[optB88-vdW] KLuF4 (R-3m, no. 166), (11-20) slab, thickness t = 5.8 Å: IP = 8.10 eV
[DFT-PBE] wurtzite GaP (P63mc), (10-10) surface, 13.2 Å film: IP = 5.19 eV; vs lab value: GaP (F-43m): ionisation energy = 5.86 eV
[hybrid DFT (HSE06)] Sb2Se2Te (R3m), sheet, 3 layers (remark: doubtful): IP = 5.59 eV
[PBE+rVV10L] α-cristobalite SiO2 (P43212), (001) surface, 5.3 Å film: IP = 7.90 eV; vs lab value: SiO2 (amorphous): ionisation energy = 9.4 eV
[HSE06@PBE] chalcopyrite MgSnAs2, (1 1 0) slab, thickness t = 4.3 Å: IP = 5.82 eV
[DFT-PBEsol] Li3As (P6/mmm), (11-20) surface, 6.8 Å film: IP = 3.98 eV
[revPBE] InAlTe2, two-dimensional crystal (remark: doubtful): IP = 4.97 eV
[DFT-PBEsol] brookite TiO2, (0 1 0) slab, thickness t = 4.6 Å: IP = 8.09 eV; vs lab value: TiO2 (phase not stated): ionisation energy = 7.3 eV
[PBE+D3(BJ)] TiSnS4 (P2/m, no. 10), two-dimensional crystal, 1L nanosheet: IP = 6.31 eV
[revPBE+D3(BJ)] Bi2Sb2TeSe5, two-dimensional crystal: IP = 5.58 eV
[DFT-PBEsol] wurtzite HgS (P63mc, no. 186), (11-20) slab, thickness t = 10.4 Å (remark: doubtful: the cells may differ in a second way, such as a distortion that only some of them made, so their differences needn't come from the stated change): IP = 5.39 eV; vs lab value: HgS (phase not stated): ionisation energy = 5.9 eV (photoelectric threshold)
[DFT-PBE] chalcopyrite InGaP2 (I-42d), (110) surface, 8.0 Å film: IP = 5.29 eV
[SCAN] AlSb, (1 1 0) slab, thickness t = 11.0 Å: IP = 5.05 eV; vs lab value: ionisation energy = 5.22 eV ((110) face)
[DFT-PBE] Sr2ZnWO6 (P21/c), (010) surface, 11.2 Å film: IP = 6.01 eV
[DFT (LDA)] W3S5Te (Cm), sheet, 2 layers (remark: doubtful): IP = 4.60 eV
[PBE+D3(BJ)] In2SeS (R3m, no. 160), two-dimensional crystal, 2-layer-thick film (remark: doubtful): IP = 6.05 eV